RuRh (R-3m, rhombohedral) by DFT-PBEsol → lattice parameter along the a axis 2.662 Å, unit-cell edge length c 13.11 Å
In4AlP3As2 (Cm, monoclinic), neutral P vacancy (next to 1 Al and 3 In), 30-atom cell by DFT-PBEsol → average nearest-neighbor outward relaxation at the defect site -0.271 Å, largest atomic shift in the host crystal 0.353 Å
GaAl2Sb3 (Imm2), (010) surface, 13.2 Å film by DFT-PBE → ionization energy 4.7 eV
Bi2Sb2S3Te3 (Cm, monoclinic), isolated sheet, 2 layers by PBE+D3(BJ) → calculated band gap 0.4 eV
SnSi7C8 (Pm, monoclinic), N substitutional on C (site 2 of 8), 6.25% N by DFT (r2SCAN) → lattice parameter along the a axis 5.444 Å, unit-cell parameter b 3.133 Å, unit-cell edge length c 10.24 Å, average bond length at the dopant site (4 nearest neighbors) 1.920 Å, per-atom volume change ΔV/V_0 -0.602 %
CdI2-type PtO2, isolated sheet, 4 layers by SevenNet-l3i5+D3(BJ) (machine-learned potential) → cleavage energy 0.7 J/m2
La3GdPt4Bi4 (P-43m, cubic) by DFT (r2SCAN) → maximum zone-centre vibrational frequency of the computational cell 148.8 1/cm, maximum spin magnetic moment on a single atom 7.048 μ_B, energy relative to the composition-weighted average of GdPtBi and LaPtBi in their F-43m forms 4.685 meV per atom
Mg3SSeTe (Imm2), (100) surface, 4.3 Å film by DFT-PBEsol (remark: doubtful: the cells may differ in a second way, such as a distortion that only some of them made, so their differences needn't come from the stated change) → surface energy γ 0.4 J/m2
LiMg2Ga (Fm-3m, cubic) by DFT (r2SCAN) → electronic DOS in a window of about ±0.2 eV centered on the Fermi energy 0.200 states/eV per atom, mean Fermi speed 6.592 10⁵ m/s
Li4AgCl5 (I4/mmm) by DFT-PBEsol → compression modulus 38 GPa
NbSi2 (P3212, trigonal) by DFT (r2SCAN) → lattice parameter along the a axis 4.793 Å, unit-cell edge length c 6.575 Å
CuPt-type InAlP2 (11-20), 6.1 Å film by HSE06@PBE → calculated direct band gap 1.307 eV; vs experiment: In0.5Al0.5P (zincblende random alloy, F-43m): smallest direct gap 2.6 eV (film, low-temperature optical absorption)
rock-salt SnSb (001), 9.1 Å film by DFT-PBEsol → work function 4.3 eV
In5P2As3 (11-20) (R3m, rhombohedral), 8.6 Å film by DFT-PBE → ionization energy 5.0 eV
CuAl (110) (P4/mmm, tetragonal), 10.3 Å film by DFT-PBE → electronic DOS in a window of about ±0.2 eV centered on the Fermi energy 0.374 states/eV per atom
TaWN2 (Pmm2, orthorhombic), neutral N vacancy (next to 4 Ta and 2 W), 32-atom cell by DFT (r2SCAN) → electronic DOS in a window of about ±0.4 eV centered on the Fermi energy 0.325 states/eV per atom
Ni2Si (110) (Fm-3m, cubic), 9.4 Å film by DFT-PBE → electronic DOS in a window of about ±0.2 eV centered on the Fermi energy 0.523 states/eV per atom
Ni2GeSi (001) (P21/m, monoclinic), 17.3 Å film by DFT (r2SCAN) → total DOS at the Fermi energy 0.314 states/eV per atom
BaMn2P2, (101) slab, about 7 Å thick, with As for the outermost P by DFT-PBEsol → net magnetization 0.9 μB/atom
GaS (R-3m, rhombohedral) by PBE+D4 → calculated direct band gap 1.506 eV; vs experiment: GaS (3-layer polytype, R-3m): band gap 2.55 eV (film, room-temperature photoluminescence)
TiS2 (P-3m1, trigonal) by PBE+D3(BJ) → mean Fermi speed 3.345 10⁵ m/s
HfZrO4 (Pc, monoclinic) by HSE06@PBE → calculated band gap 5.9 eV
TiO2(B) by DFT (r2SCAN) → volume per atom 12 A^3/atom; vs experiment: TiO2 (P42/mnm): volume 10.41 Å³/atom (diffraction)
Lu2Sc3N5 (Immm), (010) surface, 9.2 Å film by vdW-DF (remark: doubtful: it includes the strain energy of another functional's geometry) → surface energy γ 1.3 J/m2